Compound, Symmetry, Case, Method, Remark, Result, experiment
Cr₂ZnTe₄, #227, "neutral Te monovacancy (VTe), 28-atom supercell", HSE, -, density of states within about 0.4 eV of the Fermi energy 0.129 states/eV per atom; spin polarization near the Fermi level 98.19 %; total spin magnetic moment of the cell 26 μB; max. atomic spin moment ms 3.717 μB, -
GaInNi₁₂Mn₂, #139, -, GGA-PBEsol, -, density of states within about 0.4 eV of the Fermi energy 1.124 states/eV per atom; spin polarization near the Fermi level 3.44 %; max. atomic spin moment ms 3.015 μB; energy relative to the composition-weighted average of MnNi₆Ga and MnNi₆In in their P4/mmm forms 7.880 meV atom⁻¹, -
Ir₇Co₄Fe, #10, -, r²SCAN, -, Hill-averaged Poisson ratio 0.294; polycrystalline longitudinal sound velocity 5.113 km/s; isotropic aggregate VS 2.761 km/s; ΘD (elastic) 389.9 K, -
ZnB2CrO6, R-3, "neutral O interstitial, 40-atom cell", r²SCAN, "doubtful: the average over energy may be far from the value at the Fermi level itself, and can even change the other way", density of states within about 0.4 eV of the Fermi energy 0.188 states/eV per atom; spin polarization near the Fermi level 96.05 %, -
Mo₂V (001) surface, #139, 9.2 Å thick film, rev-vdW-DF2, -, density of states within about 0.2 eV of the Fermi energy 1.630 states/eV per atom, -
RuHfSi, #62, -, HSE, -, calculated VBM–CBM gap 0.00 eV, -
Cu₂NiLa (112̄0) surface, #160, 8.2 Å thick film, r²SCAN, -, vacuum work function 3.43 eV, -
Au2AgSn4, R-3m, -, r²SCAN, -, a 4.549 Å; lattice parameter c 28.16 Å, -
Bi4Si3O12, I-43d, "Mg substituting for Bi, 1 in 8", HSE, doubtful: it includes the strain energy of another functional's geometry, substitution energy -0.25 eV, -
Mg₁₄SiSb, #187, "neutral N interstitial (Nᵢ), 32-atom cell, μi = μi(pure element)", vdW-DF-cx, doubtful: it includes the strain energy of another functional's geometry, formation energy E_f -2.06 eV, -
Mo₅W₁₁, #6, "neutral W monovacancy (VW) (site 1 of 8), 32-atom supercell", r²SCAN+D3(BJ)-ATM, -, density of states within about 0.4 eV of the Fermi energy 0.472 states/eV per atom, -
BiMgBaF (100) surface, #129, 13.9 Å thick film, r²SCAN, -, calculated VBM–CBM gap 1.23 eV, "bulk BiMgBaF (LaOAgS-type (1111) tetragonal, P4/nmm): band gap 0.9 eV (powder, diffuse reflectance)"
CrRaS₂, -, "slab model of the (001) surface, roughly 9 angstroms thick, using the ordered phase's crystallographic axes", LDA, -, vacuum work function 3.10 eV, -
RbSnCl2I, P-1, "(110) surface, 13.8 Å film", r²SCAN, -, calculated VBM–CBM gap 3.27 eV, -
InTeS (110) surface, #14, 8.4 Å thick film, r²SCAN+D4, doubtful: it includes the strain energy of another functional's geometry, γ_surf 0.40 J m-2, -
La₅Mg₄Ca (110) surface, #123, 11.1 Å thick film, HISS, doubtful: it includes the strain energy of another functional's geometry, γ_surf 0.81 J m-2, -
HgCu₂GeTe₂S₂, #42, -, HSE, doubtful: it includes the strain energy of another functional's geometry, energy relative to the composition-weighted average of Cu₂HgGeS₄ and Cu₂HgGeTe₄ in their I4̄2m forms 47.14 meV atom⁻¹, -
zinc telluride, #166, "neutral Te monovacancy (VTe), 28-atom supercell", r²SCAN+D3(BJ), -, mean outward displacement of first-shell atoms from the defect site -0.291 Å; maximum change in position of a host atom 0.563 Å, -
PdCrP, -, "slab model of the (101̄0) surface, thickness ~11 Å, W replacing the outermost Cr atoms", GGA-PBEsol, -, vacuum work function 4.64 eV, -
Sn₄PtIr (101) surface, #123, 7.4 Å thick film, HSE, doubtful, vacuum work function 4.19 eV, -
zinc-blende indium arsenide, -, "Na incorporated on the In sublattice (NaIn), site fraction 1/16", r²SCAN, -, substitution energy 1.95 eV, -
SrInBF6, P1, "sheet, 2 layers", HSE, doubtful, electron affinity χ 4.87 eV, -
Pd₂Sr₂Ba (100) surface, #36, 8.9 Å thick film, HSE, -, vacuum work function 2.49 eV, -
InZnZr₂, #139, -, GGA-PBEsol, -, density of states within about 0.2 eV of the Fermi energy 0.751 states/eV per atom; average Fermi velocity 4.367 10⁵ m/s; G_VRH 44.30 GPa; polycrystalline Young's modulus (Hill) 116.8 GPa; C11 151.9 GPa; C12 76.88 GPa, -
strontium hydride iodide, -, "Se incorporated on the I sublattice (SeI) in a sheet, site fraction 1/8", SevenNet-l3i5 (machine-learned potential), -, substitution energy 0.79 eV, -
SrY4Se5, R-3m, -, r²SCAN+SOC, -, density of states within about 0.4 eV of the Fermi energy 0.397 states/eV per atom, -
VTi₂Ge₂ (100) surface, #127, 9.8 Å thick film, GGA-PBEsol, -, density of states within about 0.2 eV of the Fermi energy 0.816 states/eV per atom; spin polarization near the Fermi level -13.87 %; max. atomic spin moment ms 1.123 μB, -
RuThSi₃ (100) surface, #107, 8.4 Å thick film, PET-OMat-S (machine-learned potential), -, γ_surf 1.44 J m-2, -
Ni₂LaMgSi₂, #12, "Co incorporated on the Ni sublattice (CoNi), site fraction 1/8", LDA, -, density of states within about 0.4 eV of the Fermi energy 0.602 states/eV per atom, -
InMg₄Sr₂Ge₃, #115, "neutral Mg-on-Ge antisite defect (MgGe) (4-fold site), 30-atom cell, μi = μi(pure element)", PET-OMAD-S (machine-learned potential), -, formation energy E_f 0.63 eV, -
K3CrH6, Fm-3m, -, r²SCAN, -, net magnetization 0.30 μ_B/atom, -
copper(I) dicyanamide, #63, "Sc incorporated on the Cu sublattice (ScCu), doped with 25% scandium", HSE06+D3(BJ), -, calculated largest Eg near the Fermi energy 1.757 eV; calculated gap between the highest occupied and lowest unoccupied levels 0.000 eV, -